First-principles data

rutile GeO2 (#136), -1% uniaxial strain along [001] by DFT-LDA (remark: without LO-TO splitting) → top zone-centre optical mode 855 cm-1 [experiment: unstrained GeO2 (rutile, P42/mnm): highest zone-centre phonon 870 cm⁻¹ (single crystal, B2g, Raman)]
Cs2RbCl3 (I4/mmm) by SevenNet-l3i5 (machine-learned potential) (remark: without LO-TO splitting) → top zone-centre optical mode 125 cm-1
K3Au3Sb2 (R-3m), +1.5% uniaxial strain along [0001] by PET-OMat-S (machine-learned potential) (remark: without LO-TO splitting) → top zone-centre optical mode 179 cm-1
Pt2NiCu3 (#8) by EAM (force field) (remark: without LO-TO splitting) → top zone-centre optical mode 265 cm-1
Mg2Ag3Zn (R-3m) by MACE-MPA-0 (machine-learned potential) (remark: without LO-TO splitting) → top zone-centre optical mode 239 cm-1
CuGaAl (F-43m) by GGA-PBE (remark: without LO-TO splitting) → top zone-centre optical mode 249 cm-1
GaTa (#65), -1.5% uniaxial strain along [010] by GGA-PBE (remark: without LO-TO splitting) → top zone-centre optical mode 224 cm-1
KTl2AsO4 (#121) by DFT-LDA (remark: without LO-TO splitting) → top zone-centre optical mode 735 cm-1
GaAl2N3 (Immm), +0.8% uniaxial strain along [100] by GGA-PBEsol (remark: without LO-TO splitting) → top zone-centre optical mode 637 cm-1
YAlSi2O7 (C2) by SevenNet-l3i5 (machine-learned potential) (remark: without LO-TO splitting) → top zone-centre optical mode 960 cm-1
AuCuSn2 (Imm2) by PET-OMat-S (machine-learned potential) (remark: without LO-TO splitting) → top zone-centre optical mode 213 cm-1
Ti5CN4 (#87) by MACE-MPA-0 (machine-learned potential) (remark: without LO-TO splitting) → top zone-centre optical mode 611 cm-1
hexagonal-diamond Ge (#194), +1.2% biaxial strain in the (0001) plane by DFT-LDA (remark: without LO-TO splitting) → top zone-centre optical mode 284 cm-1 [experiment: unstrained Ge (4-layer polytype, P63/mmc): highest zone-centre phonon 299 cm⁻¹ (powder, Raman)]
1T-SnSe2 (P-3m1), +3% biaxial strain in the (0001) plane by SevenNet-0+D3(BJ) (machine-learned potential) (remark: without LO-TO splitting) → top zone-centre optical mode 184 cm-1
VIrSi (#189) by PET-OMat-S (machine-learned potential) (remark: without LO-TO splitting) → top zone-centre optical mode 434 cm-1
ordered Ba0.5Sr0.5TiO3 (#38), -2.4% biaxial strain in the (001) plane by rigid-ion Morse (force field) (remark: doubtful; without LO-TO splitting) → top zone-centre optical mode 742 cm-1